{"compound": "Mg3InSn2", "space_group": "Cmmm", "method": "r2SCAN", "volume-specific absorption cross-section σ_abs/V of a small sphere in H₂O (400–700 nm) [μm²/μm³]": 8.2, "volume-specific absorption cross-section σ_abs/V of a small sphere in H₂O (700–1350 nm) [μm²/μm³]": 3.8}
{"compound": "Ir3Te8", "space_group": "R-3", "method": "r2SCAN+rVV10", "ε_1 at 633 nm": 17, "imaginary part of the dielectric constant at a wavelength of 633 nm": 19}
{"compound": "Ag3Au2In", "space_group": "C2/c", "method": "r2SCAN", "mean net atomic charge of Ag from Bader analysis [e]": 0.05, "mean net atomic charge of Au from Bader analysis [e]": -0.40, "mean net atomic charge of In from Bader analysis [e]": 0.66}
{"compound": "ThMn2Si2", "space_group": "I4/mmm", "method": "r2SCAN", "mean net atomic charge of Th from Bader analysis [e]": 1.67, "mean net atomic charge of Mn from Bader analysis [e]": 0.31, "mean net atomic charge of Si from Bader analysis [e]": -1.15}
{"compound": "C14 ZrAl2", "space_group": "P63/mmc", "method": "r2SCAN", "ΔH_f [eV atom⁻¹]": -0.6, "experimental value": "formation enthalpy = -147 kJ/mol (298.15 K, value recommended from a review of earlier thermodynamic measurements)"}
{"compound": "Ga2Te2Se", "space_group": "Cc", "method": "r2SCAN+rVV10", "V_zz(Se) [×10²¹ V/m²]": -21.1, "η_Q(Se)": 0.13}
{"compound": "C15 TiCo2", "space_group": "Fd-3m", "method": "r2SCAN", "wavelength at the reflectance minimum [nm]": 550, "dip reflectance [%]": 52}
{"compound": "Mg3Sn5", "space_group": "Cmmm", "method": "r2SCAN", "maximum ρλ over the transport axes [×10⁻¹⁶ Ω m²]": 13.6}